Calculated properties

Crystal  Space group  System  Functional  Remark  Result  experiment
PoBiBr  #156  -  vdW-DF-cx  -  GH 16.40 GPa; E_VRH 42.18 GPa; C11 60.40 GPa; C12 18.53 GPa; C13 24.18 GPa  -
GaV2S4  #227  -  MACE-MPA-0 (machine-learned potential)  not the ground state  GH 34.31 GPa; E_VRH 90.31 GPa; C11 127.4 GPa; C12 59.14 GPa; C44 34.41 GPa; νH 0.316  -
lonsdaleite silicon  -  -  PBEsol  -  GH 60.42 GPa; E_VRH 149.2 GPa; C11 184.9 GPa; C12 54.60 GPa; C13 38.50 GPa  Si (Fd-3m): shear modulus 65 GPa (single crystal, approximate), Young's modulus 162 GPa
Sc2SiO5  Pnma  -  MACE-MPA-0 (machine-learned potential)  -  GH 55.43 GPa; E_VRH 144.5 GPa; νH 0.304; aggregate compressional wave velocity VP 7.921 km/s; S-wave velocity of the polycrystalline material 4.205 km/s; Debye temperature ΘD from the average sound velocity 593.3 K  -
Al4CuCo2Rh  #166  -  PET-OMat-S (machine-learned potential)  -  GH 54.24 GPa; E_VRH 146.1 GPa; C11 275.5 GPa; C12 113.7 GPa; C13 85.42 GPa; C33 305.9 GPa  -
Mo3Nb  #71  -  MACE-MPA-0 (machine-learned potential)  -  GH 105.6 GPa; E_VRH 282.6 GPa; νH 0.338; aggregate compressional wave velocity VP 6.674 km/s; S-wave velocity of the polycrystalline material 3.298 km/s; Debye temperature ΘD from the average sound velocity 434.9 K  -
GaAuNa2F6  #12  using the Ag2AuGaF6 cell parameters  PBEsol  -  GH 15.50 GPa; E_VRH 39.67 GPa; νH 0.279; aggregate compressional wave velocity VP 3.159 km/s; S-wave velocity of the polycrystalline material 1.748 km/s  -
Ga2B4AsSb5  Pmm2  -  MACE-MPA-0 (machine-learned potential)  -  GH 37.43 GPa; E_VRH 98.44 GPa; νH 0.315; estimated Vickers hardness (empirical correlation) 5.652 GPa; aggregate compressional wave velocity VP 4.888 km/s; S-wave velocity of the polycrystalline material 2.540 km/s  -
RhCdF6  #163  -  MACE-MPA-0 (machine-learned potential)  -  GH 15.41 GPa; E_VRH 39.28 GPa; C11 40.50 GPa; C12 17.19 GPa; C13 23.13 GPa; C33 62.50 GPa  -
Rb3KI4  #65  -  SevenNet-0 (machine-learned potential)  -  GH 2.85 GPa; E_VRH 7.87 GPa; νH 0.378; aggregate compressional wave velocity VP 2.112 km/s; S-wave velocity of the polycrystalline material 0.934 km/s; Debye temperature ΘD from the average sound velocity 84.67 K  -
Hg2Pb2STe3  #12  -  MACE-MPA-0 (machine-learned potential)  -  GH 11.56 GPa; E_VRH 28.41 GPa; νH 0.229; aggregate compressional wave velocity VP 2.042 km/s; S-wave velocity of the polycrystalline material 1.211 km/s; Debye temperature ΘD from the average sound velocity 125.2 K  -
rhombohedral lanthanum aluminate  -  -  r2SCAN  doubtful: the cell is unstable against strain in DFT  GH 85.56 GPa; E_VRH 225.0 GPa; C11 332.9 GPa; C12 171.6 GPa; C13 95.60 GPa; C33 430.3 GPa  C11 337 GPa (Brillouin scattering and ultrasound), C12 151 GPa (Brillouin scattering and ultrasound), C13 93 GPa (Brillouin scattering and ultrasound), C33 411 GPa (Brillouin scattering and ultrasound)
LaYAl2  P4/mmm  -  PET-OMat-S (machine-learned potential)  -  GH 31.05 GPa; E_VRH 78.72 GPa; C11 70.71 GPa; C12 48.23 GPa; C13 48.02 GPa; C33 79.15 GPa  -
RuCo2TiSi5  #156  -  PET-OMat-S (machine-learned potential)  doubtful: it relaxed to a cell whose proportions differ from the given one's by over 8%  GH 41.86 GPa; E_VRH 115.1 GPa; C11 186.6 GPa; C12 118.0 GPa; C13 143.9 GPa; C33 220.7 GPa  -
BiCdRbBr6  #149  -  r2SCAN  -  GH 4.73 GPa; E_VRH 12.61 GPa; C11 27.05 GPa; C12 15.03 GPa; C13 9.68 GPa  -
Mg3AuCa  #107  -  MACE-MPA-0 (machine-learned potential)  -  GH 9.62 GPa; E_VRH 26.34 GPa; C11 37.38 GPa; C12 35.90 GPa; C13 26.05 GPa; C33 50.36 GPa  -
Hf2CaSrO6  #123  -  MACE-MPA-0 (machine-learned potential)  -  GH 89.05 GPa; E_VRH 226.9 GPa; C11 339.8 GPa; C12 81.91 GPa; C13 80.09 GPa; C33 341.8 GPa  -
ZnPb3SSe3  #8  -  MACE-MPA-0 (machine-learned potential)  -  GH 11.61 GPa; E_VRH 29.49 GPa; νH 0.270; aggregate compressional wave velocity VP 2.324 km/s; S-wave velocity of the polycrystalline material 1.304 km/s; Debye temperature ΘD from the average sound velocity 140.5 K  -
SnZnCu2O4  #2  P-1-ordered  SevenNet-0 (machine-learned potential)  -  GH 28.48 GPa; E_VRH 79.17 GPa; highest Γ-point phonon frequency of the simulation cell 663.9 cm⁻¹; relative energy vs. C2/m ordering -1.641 meV/atom; νH 0.390; aggregate compressional wave velocity VP 5.126 km/s  -
Ba3Te2O9  #166  -  PET-OMat-S (machine-learned potential)  -  GH 46.71 GPa; E_VRH 117.4 GPa; C11 173.9 GPa; C12 48.53 GPa; C13 42.64 GPa; C33 120.7 GPa  -
Rb2NaAuH6  I4/mmm  -  PBEsol  -  GH 10.35 GPa; E_VRH 24.98 GPa; C11 32.49 GPa; C12 11.50 GPa; C13 6.76 GPa  -
Ti2NbSiGe5  C2  -  PET-OMAD-S (machine-learned potential)  -  GH 92.28 GPa; E_VRH 224.1 GPa; νH 0.214; aggregate compressional wave velocity VP 6.030 km/s; S-wave velocity of the polycrystalline material 3.637 km/s; Debye temperature ΘD from the average sound velocity 481.9 K  -
V5Ta  #164  -  PET-OMat-S (machine-learned potential)  -  GH 19.66 GPa; E_VRH 56.73 GPa; C11 190.2 GPa; C12 158.0 GPa; C13 150.2 GPa; C33 197.0 GPa  -
In2AuAg7Sb  #8  -  MACE-MPA-0 (machine-learned potential)  -  GH 16.12 GPa; E_VRH 45.01 GPa; νH 0.396; aggregate compressional wave velocity VP 3.048 km/s; S-wave velocity of the polycrystalline material 1.265 km/s; Debye temperature ΘD from the average sound velocity 158.2 K  -